Simulation summary

We ran r2SCAN+rVV10 on Bi₅Sb₃Te₁₂ (Pm) and found that its calculated lowest direct bandgap is 0.855 eV.
We ran PBEsol+D3 on Ga₄CdMgO₈ (F4̄3m) and found that its calculated lowest direct bandgap is 2.087 eV.
When SnRb₂GeBr₆ (P4/mmm) (same cell size and shape as Rb₂SnGeI₆) is calculated with HSE06, the calculated lowest direct bandgap is 1.469 eV.
When PbSrF₄ (R3̄m) (+2% isotropic strain within the (0001) plane) is calculated with HSE06@PBE, the calculated lowest direct bandgap is 6.327 eV.
We ran PBE on SiGe (P2₁/m) and found that its calculated lowest direct bandgap is 0.672 eV.
In the lab, BP (F-43m) shows a smallest direct gap of 4.25 eV (film, photo- and electroreflectance). We ran PBEsol+D3(BJ) on wurtzite BP (-1% isotropic strain within the (0001) plane) and found that its calculated lowest direct bandgap is 2.744 eV.
When Cs2NaAuCl6 (I4/mmm) (+2.4% biaxial strain in the (110) plane) is calculated with HSE06@PBE, the calculated lowest direct bandgap is 2.332 eV.
Experimentally, MgSiN2 (Pna21) has a smallest direct gap of 6.35 eV (film, optical transmittance). We ran HSE06@PBE on β-NaFeO2-type MgSiN₂ ([100] axis strained uniaxially by +3%) and found that its calculated lowest direct bandgap is 5.781 eV.
We ran GFN1-xTB (tight binding) on AlB3N4 (P-4m2) (-3% biaxial strain in the (110) plane) and found that its calculated lowest direct bandgap is 2.683 eV.
We ran HSE06@PBE on a two-dimensional crystal of Sn₅ZnO₆ and found that its calculated lowest direct bandgap is 3.525 eV.
When InAlSb₂ (P4̄m2) (uniaxially strained by +1.5% along [001], zero transverse strain) is calculated with HSE06@PBE, the calculated lowest direct bandgap is 1.203 eV.
When Ag2GaAlO4 (P-3m1) is calculated with HSE06, the calculated lowest direct bandgap is 3.950 eV.
We ran rSCAN on PbBaH₆ (R3̄m) (under 4 GPa) and found that its calculated lowest direct bandgap is 1.915 eV.
We ran HSE06@PBE on AsSbSTe₂ (R3m) (under 4 GPa) (remark: doubtful: the step to a band edge, which was taken from another method's bands, may not hold here) and found that its calculated lowest direct bandgap is 0.214 eV.
When SnBi₂CaO₆ (R3̄) is calculated with HSE06, the calculated lowest direct bandgap is 3.887 eV.
Measurements on unstrained SnS1.25Se0.75 (alloy, P-3m1) find an optical gap of 1.71 eV (300 K, piezoreflectance). When Sn₄S₅Se₃ (P3m1) (-3% isotropic strain within the (0001) plane) is calculated with B3LYP, the calculated lowest direct bandgap is 1.685 eV.
In experiments on ZnMgO2 (alloy, P63mc), the band gap is 4.5 eV (film). We ran GW (G0W0@PBEsol) on ZnMgO₂ (R3̄m) (-4.5% (0001) biaxial strain, out-of-plane dimension fixed) and found that its calculated lowest direct bandgap is 5.758 eV.
Experimentally, unstrained SrKCO3F (P-6m2) has an optical gap of 6.36 eV (single crystal, UV transmission cut-off wavelength). We ran HSE06@PBE on SrKCO₃F (P6̄m2) (uniaxially strained by +1.5% along [0001], zero transverse strain) and found that its calculated lowest direct bandgap is 5.937 eV.
When AlIn₅As₆ (P4̄m2) (under 6 GPa) is calculated with PBEsol, the calculated lowest direct bandgap is 0.370 eV.
When HCdOCl (P6₃mc) ([112̄0] axis strained uniaxially by +2.4%) is calculated with GW (G0W0@PBE), the calculated lowest direct bandgap is 4.191 eV.
When Cs₂FI (P4/mbm) is calculated with PBEsol, the calculated lowest direct bandgap is 3.159 eV.
When W₄SSe₇ (Cm) ([100] axis strained uniaxially by -1.5%) is calculated with r2SCAN+rVV10, the calculated lowest direct bandgap is 1.424 eV.
When a sheet of CdHgBr4 is calculated with HSE06@PBE, the calculated lowest direct bandgap is 3.418 eV.
We ran PBE0@PBE on GaYN₂ (R3̄m) (same cell size and shape as YInN₂) and found that its calculated lowest direct bandgap is 2.585 eV.
When Ga₂In₄P₃As₃ (Cm) (-1.5% isotropic strain within the (001) plane) is calculated with PBEsol, the calculated lowest direct bandgap is 0.251 eV.
When CdZnSn2O6 (R3) is calculated with LDA, the calculated lowest direct bandgap is 1.062 eV.
When GeZrSi₂O₈ (I4̄m2) is calculated with WC, the calculated lowest direct bandgap is 1.027 eV.
Experimentally, GaN (P63mc) has a band gap of 3.5 eV (wurtzite). We ran PBEsol on wurtzite GaN and found that its calculated lowest direct bandgap is 1.896 eV.
When Al₂InN₃ (P3m1) (-4.5% isotropic strain within the (0001) plane) is calculated with GW (G0W0@PBE), the calculated lowest direct bandgap is 1.836 eV.
When KF (rock salt, Fm-3m) at ambient pressure is measured, the band gap is 10.8 eV (mostly low-temperature values). We ran B3LYP on rocksalt KF (under 12 GPa) and found that its calculated lowest direct bandgap is 9.799 eV.
We ran RPBE on SnSi5C6 (P3m1) (-4.5% biaxial strain in the (0001) plane) (remark: doubtful: the gap is so narrow that the bands may be crossed or inverted) and found that its calculated lowest direct bandgap is 1.451 eV.
When TiSiO4 (P2) (-3% biaxial strain in the (100) plane) is calculated with LAK, the calculated lowest direct bandgap is 4.719 eV.